Computed values

Crystal & Symmetry & System & measured & Functional & Remark & Result \\
\hline
HgMg₃S₃Se & Cm & - & - & DFT (LDA) & - & calculated band gap 1.40 eV \\
Heusler SnCo₂Mn & - & +1.5% biaxial strain parallel to (001) & unstrained SnCo2Mn (Fm-3m): volume 13.57 Å³/atom (diffraction) & PET-OMat-S (machine-learned potential) & - & volume 13.6 Å³ per atom \\
Y-Hf-Zr compound YHfZr & P3m1 & - & - & hybrid DFT (HSE06) & - & calculated band gap 0.00 eV \\
Ti-Pt-Al compound TiPtAl₂ & P4/mmm & - & - & DFT (PBEsol) & - & phonon-limited resistivity at 300 K 23.5 μΩ cm \\
silicon monotelluride (SiTe) & Cmc2₁ & -1% biaxial strain parallel to (010) & - & r2SCAN+D4 & - & calculated smallest direct gap 0.690 eV \\
La₂Ag₂O₅ (lanthanum silver oxide) & C2/m & (100) in-plane biaxial strain of -4.5%, no out-of-plane cell relaxation & - & hybrid DFT (HSE06) & - & density of states within about 0.2 eV of the Fermi level 0.181 states/eV per atom; energy relative to the unstrained cell 70.86 meV/atom; mean in-plane stress, positive in tension -18.65 GPa \\
CoPtSe₄ (cobalt platinum selenide) & P2/m & - & - & hybrid DFT (HSE06) & - & density of states within about 0.2 eV of the Fermi level 0.231 states/eV per atom \\
SrSn₂Sb₂ (strontium tin antimonide) & C2/m & - & - & mBEEF & - & volume 32.4 Å³ per atom \\
AlLaSeS & Pm & - & - & HISS & - & volume 23.6 Å³ per atom \\
Co-Al compound Co₂Al₅ & C2/m & - & Co2Al5 (P63/mmc): volume 13.67 Å³/atom (diffraction) & DFT (LDA) & - & volume 12.5 Å³ per atom \\
Nb-Fe-Zn compound Nb₂FeZn₃ & R3̄m & - & - & DFT (PBEsol) & - & magnetic moment 0.00 μB per atom \\
LaTa₂Ge₂ (lanthanum tantalum germanide) & I4/mmm & - & - & DFT (r2SCAN) & - & phonon-limited resistivity at 300 K 15.9 μΩ cm \\
Ba₃MgO₄ (barium magnesium oxide) & R3̄c & - & - & DFT (r2SCAN) & - & static dielectric constant 28.8 \\
CsKLi₂Te₂ (cesium potassium lithium telluride) & P3̄m1 & - & - & TM & - & calculated band gap 2.56 eV \\
LaSc₃N₄ (lanthanum scandium nitride) & P4/mmm & - & - & hybrid DFT (HSE06) & - & density of states within about 0.2 eV of the Fermi level 0.087 states/eV per atom \\
Hg₃CdSTe₃ & Amm2 & - & - & r2SCAN+D4 & - & formation energy -0.28 eV per atom \\
Sc2S & P63mc & - & - & DFT (PBEsol) & - & formation energy -1.33 eV per atom \\
Cs₂TlVSe₄ (cesium thallium vanadium selenide) & I4̄2m & - & - & GW (G0W0@r2SCAN) & - & calculated smallest direct gap 3.203 eV \\
Ti-Ru-Al compound TiRuAl₂ & P6̄m2 & - & - & DFT (r2SCAN) & without LO-TO splitting & highest zone-center phonon 363 cm⁻¹ \\
HfNa₂Cl₄Br₂ & I4/m & - & - & PET-OMAD-S (machine-learned potential) & - & volume 28.1 Å³ per atom \\
GaSCl & P21/m & - & - & PET-OMat-S+D3(BJ) (machine-learned potential) & - & volume 24.0 Å³ per atom \\
Ru-Ti-Al compound RuTiAl & I4mm & +6.75% [110]/[001] shear strain & - & LAK & - & density of states within about 0.2 eV of the Fermi level 0.389 states/eV per atom; mean Fermi velocity 2.634 10⁵ m/s; spin polarisation near the Fermi level 25.56 %; largest spin moment on one atom 0.621 μB \\
Ta-Nb-Mn-Fe compound Ta₄Nb₄MnFe & Cmmm & - & - & DFT (r2SCAN) & - & volume 16.4 Å³ per atom \\
B₄PAsSb₂ & Pmm2 & at 2 GPa & - & DFT (PBEsol) & without LO-TO splitting & highest zone-center phonon 710 cm⁻¹ \\